1. SnGeSi10 [Cm]: MACE-MPA-0 (machine-learned potential) V/N 22 Å^3/atom
2. AlInO3 [R3c, #161]: MACE-MPA-0+D3(BJ) (machine-learned potential) V/N 10 Å^3/atom
3. Li2O (dilithium oxide) [Pn-3m, #224]: r²SCAN+rVV10 V/N 12 Å^3/atom; vs experiment: Li2O (Fm-3m): volume 8.23 Å³/atom (diffraction)
4. In3O6Sc [R32, #155]: MACE-MPA-0 (machine-learned potential) V/N 13 Å^3/atom
5. La3N3O4Ta2 [I-4m2, #119]: GGA-PBEsol V/N 14 Å^3/atom
6. ordered Sc0.75In0.25N [R-3m, #166], +2.4% uniaxial strain along [0001]: PET-OMat-S (machine-learned potential) V/N 12 Å^3/atom
7. STeW [R3m, #160], at 4 GPa: vdW-DF-cx V/N 20 Å^3/atom
8. Al2GaN4Y [Cm, #8]: PET-OMat-S (machine-learned potential) V/N 13 Å^3/atom
9. SnF2 [P42/mnm]: GGA-PBE (remark: doubtful) V/N 20 Å^3/atom; vs experiment: SnF2 (P212121): volume 18.11 Å³/atom (diffraction)
10. Ag3Ta [Pm-3m, #221]: GGA-PBE V/N 18 Å^3/atom
11. ordered PbZr0.5Ti0.5O3 [Fm-3m, #225]: r²SCAN V/N 13 Å^3/atom
12. HfN4O2PbSi2 [P1, #1]: SevenNet-l3i5+D3(BJ) (machine-learned potential) V/N 14 Å^3/atom
13. wurtzite indium monoarsenide [P63mc, #186]: GGA-PBEsol V/N 28 Å^3/atom; vs experiment: InAs (F-43m): volume 27.79 Å³/atom (diffraction)
14. Pd2InBi [Pmn21]: r²SCAN V/N 20 Å^3/atom
15. MgCuP [Pnma], +1% biaxial strain in the (100) plane: SevenNet-l3i5 (machine-learned potential) V/N 15 Å^3/atom
16. ordered MoSSe0.5Te0.5 [P3m1, #156], -1.2% biaxial strain in the (0001) plane: PET-OMat-S+D3(BJ) (machine-learned potential) V/N 19 Å^3/atom
17. FePd [P4/mmm, #123]: GGA-PBEsol V/N 13 Å^3/atom
18. PtSe4W [P2/m, #10]: vdW-DF2 V/N 25 Å^3/atom
19. cubic rhenium(VI) oxide, started as Im-3: GGA-PBEsol V/N 13 Å^3/atom; vs experiment: volume 13.02 Å³/atom (diffraction)
20. BiHf2KO6 [Amm2, #38], at 15 GPa: GGA-PBEsol V/N 13 Å^3/atom
21. MoReS8W2 [Cm, #8], +2% biaxial strain in the (100) plane: PBE+D3(BJ) V/N 18 Å^3/atom
22. GePt2 [P63/mmc, #194]: GGA-PBEsol V/N 15 Å^3/atom
23. HfZrO4 [Pmmn]: SevenNet-l3i5 (machine-learned potential) V/N 12 Å^3/atom
24. CInScTi [P-6m2, #187]: PET-OMat-S (machine-learned potential) V/N 17 Å^3/atom
25. CeZn5 [P6/mmm, #191], -1.2% biaxial strain in the (11-20) plane: PET-OMat-S (machine-learned potential) V/N 18 Å^3/atom; vs experiment: unstrained CeZn5 (P6/mmm): volume 18.21 Å³/atom (diffraction)
26. CrF6Nb [I4/mmm, #139], +1.5% biaxial strain in the (001) plane: r²SCAN V/N 17 Å^3/atom; vs experiment: unstrained CrF6Nb (I4/mmm): volume 16.22 Å³/atom (293 K, diffraction)
27. Chevrel-phase LiMo6Se8, -3% biaxial strain in the (0001) plane: PET-MAD-S 1.6 (machine-learned potential) V/N 20 Å^3/atom
28. Fe3MnNi4 [I4/mmm, #139], +1.5% uniaxial strain along [001]: GGA-PBE V/N 11 Å^3/atom
29. Ba2Hf4O12PbSr [I4/mmm, #139], -0.8% uniaxial strain along [100]: r²SCAN V/N 14 Å^3/atom
30. alpha-copper indium selenide, +1% biaxial strain in the (110) plane: GGA-PBE V/N 26 Å^3/atom; vs experiment: unstrained CuInSe2 (I-42d): volume 24.24 Å³/atom (diffraction)
31. GdScO3 (gadolinium scandium oxide) [Pnma, #62]: rigid-ion Morse (force field) V/N 13 Å^3/atom; vs experiment: volume 12.47 Å³/atom (diffraction)
32. sphalerite zinc telluride: GGA-PBE V/N 30 Å^3/atom; vs experiment: volume 28.22 Å³/atom (diffraction)